Simulation summary

According to PBE+U, La2Mn2SiO7 (space group P21212) has a lattice constant a of 7.956 Å, a lattice constant b of 7.960 Å and a lattice constant c of 5.603 Å.

According to DFT (PBE), CaAu5 (space group F-43m) has a lattice constant a of 7.861 Å, a density of 14.02 g/cm³ and a mean distance to the nearest neighbour of 2.935 Å. As measured, it has a = 7.747 Å (powder).

According to DFT (PBEsol), Ga2AlAs3 (space group P3m1) (-2.25% biaxial strain parallel to (0001)) has a lattice constant a of 3.919 Å, a lattice constant c of 19.84 Å, a density of 4.922 g/cm³, a mean distance to the nearest neighbour of 2.420 Å, a shortest distance from Al to its first shell of neighbours of 2.421 Å and a longest distance from Al to its first shell of neighbours of 2.456 Å.

At the DFT (PBEsol) level, Al2Zn (space group I4/mcm) (at 9 GPa) shows a lattice constant a of 5.991 Å, a lattice constant c of 4.882 Å, a density of 4.524 g/cm³, a mean distance to the nearest neighbour of 2.534 Å and a mean distance from the Zn site to its 10 nearest neighbours of 2.553 Å.

According to DFT (PBEsol), Zn3SSeTe (space group P3m1) (-1% biaxial strain parallel to (0001)) has a lattice constant a of 3.987 Å, a lattice constant c of 9.934 Å, a density of 5.278 g/cm³, a mean distance to the nearest neighbour of 2.404 Å, a shortest distance from Te to its first shell of neighbours of 2.541 Å and a longest distance from Te to its first shell of neighbours of 2.620 Å.

According to DFT (PBEsol), ScIn3B3 (space group R3m) (+1.5% biaxial strain in the (0001) plane) has a lattice constant a of 8.760 Å, a lattice constant c of 6.532 Å, a density of 4.841 g/cm³, a mean distance to the nearest neighbour of 2.031 Å, a shortest distance from In to its first shell of neighbours of 2.253 Å and a longest distance from In to its first shell of neighbours of 2.450 Å.

At the DFT (PBEsol) level, NbZr2O6 (space group I4/mmm) shows a lattice constant a of 3.563 Å, a lattice constant c of 15.00 Å, a density of 6.476 g/cm³ and a mean distance to the nearest neighbour of 2.168 Å.

At the PBE+U level, Cr4Co3AgO12 (space group Im-3) shows a lattice constant a of 7.392 Å.

At the DFT (PBEsol) level, Ag5As (space group R32) (-1.6% biaxial strain parallel to (0001)) shows a lattice constant a of 4.952 Å, a lattice constant c of 14.16 Å, a density of 10.18 g/cm³, a mean distance to the nearest neighbour of 2.858 Å, a shortest distance from As to its first shell of neighbours of 2.859 Å and a longest distance from As to its first shell of neighbours of 2.880 Å.

At the DFT (PBEsol) level, β-quartz germanium oxide (space group P6222) shows a lattice constant a of 5.380 Å and a density of 3.526 g/cm³. As measured, GeO2 (amorphous) has a density of 3.64 g/cm³.

At the DFT (PBE) level, ordered Hf0.4Zr0.6N (space group R-3m) shows a lattice constant a of 3.233 Å, a lattice constant c of 39.60 Å, a density of 9.737 g/cm³, a mean distance to the nearest neighbour of 2.272 Å, a shortest distance from Zr to its first shell of neighbours of 2.289 Å and a longest distance from Zr to its first shell of neighbours of 2.320 Å.

According to PBE+D3(BJ), Bi2Te3 (space group R-3m) (-2% biaxial strain in the (0001) plane) has a lattice constant a of 4.300 Å, a lattice constant c of 30.93 Å, a density of 8.056 g/cm³, a mean distance to the nearest neighbour of 3.087 Å, a shortest distance from Bi to its first shell of neighbours of 3.053 Å and a longest distance from Bi to its first shell of neighbours of 3.226 Å. In experiments on unstrained Bi2Te3 (rhombohedral tetradymite, R-3m), a = 4.38, c = 30.436 Å (300 K, hexagonal setting, powder XRD). In experiments on unstrained Bi2Te3 (trigonal, R-3m), the density is 7.86 g/cm³.

At the PBE+D3(BJ) level, TiMo2ReS8 (space group P3m1) shows a lattice constant a of 3.195 Å, a lattice constant c of 23.64 Å, a density of 5.422 g/cm³, a mean distance to the nearest neighbour of 2.399 Å, a shortest distance from Re to its first shell of neighbours of 2.383 Å and a longest distance from Re to its first shell of neighbours of 2.393 Å.

According to DFT (PBE), Sn2ZrTiO6 (space group P4mm) (at 2 GPa) has a lattice constant a of 5.574 Å, a lattice constant c of 4.453 Å, a density of 5.670 g/cm³, a mean distance to the nearest neighbour of 2.005 Å, a shortest distance from O to its first shell of neighbours of 1.723 Å and a longest distance from O to its first shell of neighbours of 2.101 Å.

At the DFT (PBE) level, Na2ZnVO4 (space group P-6m2) shows a lattice constant a of 3.472 Å, a lattice constant c of 10.32 Å, a density of 3.486 g/cm³ and a mean distance to the nearest neighbour of 1.959 Å.

According to DFT (PBE), InNbS4 (space group Cmmm) has a lattice constant a of 8.423 Å, a lattice constant b of 9.008 Å, a lattice constant c of 3.646 Å, a density of 4.033 g/cm³, a mean distance to the nearest neighbour of 2.471 Å and a shortest distance from In to its first shell of neighbours of 2.525 Å.

According to DFT (r2SCAN), ordered RuGe0.25Si0.75 (space group R3) (-4.5% biaxial strain parallel to (0001)) has a lattice constant a of 6.384 Å, a lattice constant c of 8.574 Å, a density of 9.237 g/cm³, a mean distance to the nearest neighbour of 2.362 Å, a shortest distance from Ge to its first shell of neighbours of 2.486 Å and a longest distance from Ge to its first shell of neighbours of 2.933 Å.

According to DFT (PBE), ordered HfGa0.5Al0.5 (space group Cmmm) has a lattice constant a of 6.009 Å, a lattice constant b of 8.226 Å, a lattice constant c of 3.014 Å, a density of 10.11 g/cm³, a mean distance to the nearest neighbour of 2.959 Å and a shortest distance from Ga to its first shell of neighbours of 2.959 Å.

At the DFT (PBEsol) level, Au4InSn (space group R3) shows a lattice constant a of 5.501 Å, a lattice constant c of 13.36 Å, a density of 14.54 g/cm³ and a mean distance to the nearest neighbour of 2.814 Å.

At the DFT (PBE) level, MgGaAlO4 (space group Imma) (+2% biaxial strain parallel to (001)) shows a lattice constant a of 5.949 Å, a lattice constant b of 6.031 Å, a lattice constant c of 8.140 Å, a density of 4.208 g/cm³, a mean distance to the nearest neighbour of 1.959 Å and a shortest distance from Al to its first shell of neighbours of 1.921 Å.

According to DFT (PBE), SnGe3S2Se2 (space group Imm2) (at 0.5 GPa) has a lattice constant a of 5.663 Å, a lattice constant b of 5.707 Å, a lattice constant c of 11.58 Å, a density of 4.956 g/cm³, a mean distance to the nearest neighbour of 2.582 Å and a shortest distance from S to its first shell of neighbours of 2.431 Å.

At the DFT (PBE) level, CuPt-ordered InP0.5As0.5 (space group R3m) (uniaxial strain ∥ [0001]: -0.5%) shows a lattice constant a of 4.288 Å, a lattice constant c of 20.91 Å, a density of 5.019 g/cm³, a mean distance to the nearest neighbour of 2.599 Å, a shortest distance from P to its first shell of neighbours of 2.574 Å and a longest distance from P to its first shell of neighbours of 2.605 Å.

According to DFT (PBEsol), CsHClF (space group Ima2) (-1% biaxial strain parallel to (010)) has a lattice constant a of 8.242 Å, a lattice constant b of 6.969 Å, a lattice constant c of 6.623 Å, a density of 3.289 g/cm³, a mean distance to the nearest neighbour of 1.748 Å and a shortest distance from F to its first shell of neighbours of 1.031 Å.

According to DFT (PBE), InGaO3 (space group Cm) has a lattice constant a of 12.53 Å, a lattice constant b of 3.226 Å, a lattice constant c of 6.445 Å, a density of 6.161 g/cm³, a mean distance to the nearest neighbour of 1.977 Å and a β of the conventional cell of 105.8 °.

At the PBE+D3(BJ) level, ε-InSe (space group P-6m2) shows a lattice constant a of 4.038 Å, a lattice constant c of 16.61 Å, a density of 5.487 g/cm³, a mean distance to the nearest neighbour of 2.662 Å and a shortest distance from In to another atom of 2.662 Å. In the lab, it shows a = 4.005, c = 16.64 Å (X-ray diffraction). In the lab, InSe (phase not stated) shows a density of 5.55 g/cm³.

According to DFT (PBEsol), HfSi3C4 (space group Pm) (at 3 GPa) has a lattice constant a of 5.433 Å, a lattice constant b of 2.771 Å, a lattice constant c of 6.992 Å, a density of 5.244 g/cm³, a mean distance to the nearest neighbour of 1.785 Å and a mean distance from the Hf site to its 4 nearest neighbours of 2.271 Å.

At the DFT (PBEsol) level, rock-salt hafnium mononitride shows a lattice constant a of 4.501 Å, a density of 14.02 g/cm³, a mean distance to the nearest neighbour of 2.251 Å and a shortest distance from Hf to another atom of 2.251 Å. As measured, HfN (Fm-3m) has a = 4.518 Å (diffraction) and a density of 13.84 g/cm³ (cubic, theoretical).

At the DFT (PBE) level, cubic hafnium dioxide (space group Fm-3m) shows a lattice constant a of 5.081 Å, a density of 10.66 g/cm³ and a mean distance to the nearest neighbour of 2.200 Å. Measurements on HfO2 (Fm-3m) find a = 5.11 Å (cubic) and a density of 10.43 g/cm³ (cubic).

According to DFT (PBE), Ge2N2O (space group Cmc21) has a lattice constant a of 9.432 Å, a lattice constant b of 5.838 Å, a lattice constant c of 5.179 Å, a density of 4.408 g/cm³ and a mean distance to the nearest neighbour of 1.805 Å. In experiments on Ge2N2O (Cmc21), a = 9.312, b = 5.755, c = 5.105 Å (diffraction, on the paper's own axes).

According to DFT (PBEsol), BaCuTeF (space group P4/nmm) has a lattice constant a of 4.363 Å, a lattice constant c of 9.262 Å, a density of 6.547 g/cm³ and a mean distance to the nearest neighbour of 2.637 Å. As measured, it has a = 4.43, c = 9.371 Å (cell quoted from ICSD entry 245624).

According to DFT (r2SCAN), CoZnCr4O8 (space group F-43m) has a lattice constant a of 8.352 Å, a density of 5.247 g/cm³ and a mean distance to the nearest neighbour of 1.979 Å.

According to DFT (PBE), TaNbN2 (space group P-3m1) (-1.2% biaxial strain in the (0001) plane) has a lattice constant a of 2.939 Å, a lattice constant c of 11.28 Å, a density of 11.88 g/cm³, a mean distance to the nearest neighbour of 2.202 Å, a shortest distance from Nb to its first shell of neighbours of 2.201 Å and a longest distance from Nb to its first shell of neighbours of 2.213 Å.